crystal & space group & measured & theory & cell volume per atom [A^3/atom] \\
\hline
AlBN2 & Pmc21 & - & r²SCAN & 8.0 \\
ThRu2Ge2 & I4/mmm & - & CHGNet 0.3.0 (machine-learned potential) & 18.5 \\
BaAl4 & I4/mmm & - & GGA-PBE & 23.8 \\
Au3PS3 & R3c & - & PET-MAD-S 1.6 (machine-learned potential) & 21.9 \\
CTe2Ti2 & Fmmm & - & optB88-vdW & 23.3 \\
Ge2Ni2Sr & I4/mmm & - & PET-OMat-S (machine-learned potential) & 18.1 \\
BiKNaNbO6 & F-43m & - & MACE-MPA-0+D3(BJ) (machine-learned potential) & 13.9 \\
Hf2Si8TiV & Cm & - & PET-MAD-S 1.6 (machine-learned potential) & 14.8 \\
CuIn2LiTe4 & I-4 & - & GGA-PBEsol & 30.8 \\
CdO & F-43m & CdO (Fm-3m): volume = 12.94 Å³/atom (diffraction) & GGA-PBEsol & 16.3 \\
Ga3Rb & I-4m2 & - & GGA-PBE & 26.3 \\
AgCo & P-6m2 & - & GGA-PBEsol & 13.8 \\
Ge2NiRu & P21 & - & GGA-PBE & 13.8 \\
rock-salt HfC & Fm-3m & - & AM05 & 12.2 \\
ordered Ga0.75Al0.25P0.75Sb0.25 & Pmm2 & - & PET-OMat-S (machine-learned potential) & 22.9 \\
La2Sn3Zn6 & P-62m & - & r²SCAN & 22.0 \\
O4TiV & Pmn21 & - & GGA-PBEsol & 16.1 \\
full-Heusler MnNi2Sb & - & volume = 13.50 Å³/atom (diffraction) & LDA & 12.9 \\
Bi4I4S3Se & Pm & - & GGA-PBEsol & 30.4 \\
CNTi4 & F222 & - & GFN1-xTB (tight binding) & 12.5 \\
ordered Na0.5Li0.5TiO2 & C2/m & - & MACE-MPA-0 (machine-learned potential) & 10.3 \\
WGe2 & I4/mmm & - & GGA-PBE & 15.6 \\
BN2Sb & R3m & - & MACE-MPA-0 (machine-learned potential) & 10.8 \\
Bi2Se & P-3m1 & - & PET-MAD-S 1.6 (machine-learned potential) & 31.8 \\